We ran revTPSS on Ta5NbN6 (Cm) (-0.5% isotropic strain within the (010) plane) and found that its calculated band gap is 0.00 eV. When Ge3C (P-4m2) is calculated with GFN1-xTB (tight binding) (remark: without LO-TO splitting), the top optical phonon is 442 cm⁻¹. When HfSiC2 (P3m1) is calculated with HSE06@PBE, the calculated smallest direct gap is 1.566 eV. When NaBaV2F11 (I4/m) is calculated with PBE+U, the volume is 12.4 Å³ per atom. We ran LDA on ZrSi (Fm-3m) (using the ZrAs cell parameters) and found that its mean distance to the nearest neighbour is 2.681 Å and its mean distance from the Si site to its 6 nearest neighbours is 2.681 Å. When Hf3ZrNb2N6 (P3m1) (+2.4% isotropic strain within the (0001) plane) is calculated with r²SCAN, the volume is 11.6 Å³ per atom. When GeSi4C5 (I-4) (uniaxial strain ε = -3% along [110]) is calculated with GFN1-xTB (tight binding), the hole mass (harmonic mean over directions) is 0.740 m_e, the energy relative to the unstrained cell is 9.600 meV/atom and the uniaxial stress, positive in tension is -8.854 GPa. When BiTaTe4 (P-6m2) is calculated with LDA, the density of states within about 0.2 eV of the Fermi level is 0.865 states/eV per atom. We ran PBEsol on a sheet of AgCl and found that its ionization potential is 6.79 eV. When zinc-blende GaAs (F-43m) is calculated with optB88-vdW, the bulk modulus is 59 GPa. When GaAs (F-43m) is measured, the bulk modulus is 75 GPa (cubic). We ran PBE on Ba2ZrTiO6 (Pmm2) (at 12 GPa) and found that its longest distance from O to its first shell of neighbours is 2.094 Å and its change in volume is -7.237 %. We ran PBE+U on Ba2MgCr3O9 (Fmm2) and found that its volume is 11.9 Å³ per atom. We ran PBEsol on ScInGa2O6 (R3) (+2.4% biaxial strain in the (0001) plane, other dimensions held) (remark: doubtful) and found that its hole mass (harmonic mean over directions) is 2.466 m_e and its energy relative to the unstrained cell is 16.83 meV/atom. We ran PET-MAD-S 1.6 (machine-learned potential) on Hf2SnGeO8 (Cmmm) (+1.5% isotropic strain within the (010) plane) and found that its energy relative to the unstrained cell is 9.886 meV/atom and its mean in-plane stress, positive in tension is 8.797 GPa. We ran PBEsol on ZnN2H4Se (P2_1) and found that its calculated smallest direct gap is 2.436 eV. We ran PBE+U on Na2Y2Mn3O10 (I4/mmm) and found that its largest spin moment on one atom is 2.990 μB. When LiPt2 (Fd-3m) is calculated with vdW-DF (remark: doubtful), the density of states within about 0.2 eV of the Fermi level is 0.393 states/eV per atom. When BePbF4 (Pnma) is calculated with rev-vdW-DF2 (remark: doubtful), the hole mass (harmonic mean over directions) is 2.213 m_e. We ran r²SCAN on zeta′-Au5Sn (+1.5% isotropic strain within the (0001) plane) (remark: doubtful: the k-mesh, or the interpolation on it, may be too coarse) and found that its volume is 18.6 Å³ per atom. In experiments on unstrained Au5Sn (R32), the volume is 17.88 Å³/atom (diffraction). When CoNiCuAl (P4mm) (using the IrNiCuAl cell parameters) is calculated with PBEsol, the density of states within about 0.2 eV of the Fermi level is 0.963 states/eV per atom, the spin polarisation near the Fermi level is -56.97 % and the largest spin moment on one atom is 1.588 μB. We ran LDA (VWN) on lonsdaleite (C) (P6_3/mmc) and found that its hole mass (harmonic mean over directions) is 0.463 m_e. As measured, C (diamond, Fd-3m) has a hole mass of 1.1 m_e (single crystal, effective mass from Hall data, natural p-type, Hall measurements). We ran PBE on NaH6TeO6F (R3) and found that its lattice constant a is 6.149 Å, its lattice constant c is 13.56 Å, its density is 3.048 g/cm³ and its mean distance to the nearest neighbour is 1.198 Å. We ran r²SCAN on PbSnO2 (P21/m) (remark: doubtful: it includes the strain energy of another functional's geometry) and found that its energy of formation is -1.40 eV per atom. When Mg2SSe (R3m) is calculated with PBEsol, the bulk modulus is 53 GPa. We ran PBE on Zr2CN (P4/mmm) (uniaxial strain ε = +1.5% along [001]) and found that its volume is 12.7 Å³ per atom. When Ga3AlAs4 (P-4m2) (+1% isotropic strain within the (001) plane) is calculated with PBEsol (remark: without LO-TO splitting), the top optical phonon is 369 cm⁻¹. When ErMn4Al8 (I4/mmm) is calculated with PBE, the lattice constant a is 8.813 Å and the lattice constant c is 5.021 Å. When it is measured, a = 8.892, c = 5.117 Å (CeMn4Al8 type). When RhCo2 (P-6m2) is calculated with MACE-MPA-0 (machine-learned potential), the energy of formation is 0.05 eV per atom. We ran PET-OMAD-S (machine-learned potential) on Y2InGaO6 (R3) (at 4 GPa) and found that its volume is 12.4 Å³ per atom. When Pb2BiTaO6 (Pmm2) (at 6 GPa) is calculated with HSE06@PBE, the calculated smallest direct gap is 1.911 eV. When FeCoGeSi (P21) is calculated with PET-OMat-S (machine-learned potential), the energy of formation is -0.32 eV per atom. We ran PBE+U on GdCoGe (Pnma) and found that its net moment is 2.35 μB per atom.